Simulation summary

DFT-HSE06 gives ErAlGeO5 (#55) (remark: 4f moments left out) a net moment of 0.00 μB per atom.

DFT-r2SCAN gives BaSnO2 (#15) a density of 6.23 g/cm³, an energy above competing phases of 148 meV/atom and a cohesive energy of 4.88 eV/atom.

DFT-r2SCAN predicts that NiMn2S4 (#74) has an energy of formation of -0.79 eV per atom.

DFT-r2SCAN gives a Hf3GeO8(0 0 1) slab (#121) (remark: with the H2O split) an adsorption energy of H2O on a metal or metalloid ion of -1.35 eV and an adsorption energy of H2O on a metal or metalloid ion less that of NH3 of -0.15 eV.

DFT-r2SCAN gives Mg16TiAl12 (#217) a density of 2.25 g/cm³, an energy above competing phases of 49 meV/atom, a cohesive energy of 2.62 eV/atom and a states at Fermi level of 0.46 per eV per atom.

DFT-r2SCAN predicts that SrNi2Si (#59) has an energy of formation of -0.51 eV per atom.

DFT-r2SCAN gives Ni2CoSe4 (#12) an energy of formation of -0.31 eV per atom.

DFT-r2SCAN predicts that Hf2Rh3In2 (#224) has a shear modulus of 26 GPa and a Young's modulus of 74 GPa.

DFT-r2SCAN gives CaSn4Te5 (#139) (temperature: 300, doping: 20) a complexity factor with 10²⁰ electrons per cm³ at 300 K of 3.9, a ratio of the best axis's peak power factor with electrons at 300 K to the worst axis's at that doping of 3.0, a complexity factor with 10²⁰ holes per cm³ at 300 K of 7.6 and a ratio of the best axis's peak power factor with holes at 300 K to the worst axis's at that doping of 1.5.

DFT-r2SCAN predicts that BaCd(SeO3)2 (#62) has a shear modulus of 17 GPa and a Young's modulus of 45 GPa.

DFT-r2SCAN predicts that Y5Pt3 (#15) has a volume of 24.2 Å³ per atom.

DFT-r2SCAN predicts that a Sc4Bi3(3 1 0) slab (#220) has a surface energy of 0.81 J/m².

DFT-r2SCAN predicts that interstitial Be in Zr8N7 (C2/m) has a binding energy of one added Be atom of -1.56 eV, a volume that one added Be atom takes up of 7.3 Å³ and a change of the cell's net moment with one Be atom added of 0.00 μB.

r2SCAN+rVV10 gives Sc3AsSe2 (#71) a bulk modulus of 90 GPa.

DFT-r2SCAN predicts that Sc2CoAl4Ge2 (#139) has a bulk modulus of 105 GPa.

DFT-r2SCAN predicts that an ordered Hf1.5Zr0.5Tc(0 0 1) slab (#123) has an adsorption energy of F by r2SCAN of -2.644 eV.

DFT-r2SCAN predicts that Zr5Sn3O (#193) (remark: −2.64 eV on another face) has an adsorption energy of F by r2SCAN of -3.039 eV.

r2SCAN+rVV10 predicts that La2I2Cl (#166) has a net moment of 0.00 μB per atom.

r2SCAN+U predicts that BiZnVO5 (#14) has an energy of formation of -1.95 eV per atom.

r2SCAN+rVV10 predicts that CuIn2AsS2 (#119) has a bulk modulus of 70 GPa.

DFT-r2SCAN predicts that a SrSmGa3O7(1 1 1) slab (#35) has a surface energy of 1.23 J/m².

Experiment gives Ge (Fd-3m) a surface energy of 1.06 J/m² ({111} implied). DFT-r2SCAN predicts that the (100) surface of β-tin Ge (I41/amd) has a surface energy of 0.55 J/m².

Experimentally, Nb3Al (Pm-3n) has a bulk modulus of 177 GPa (powder). DFT-r2SCAN gives A15 triniobium aluminide a bulk modulus of 168 GPa.

DFT-HSE06 gives Ca2VO3 (#164) a calculated least direct gap of 3.07 eV.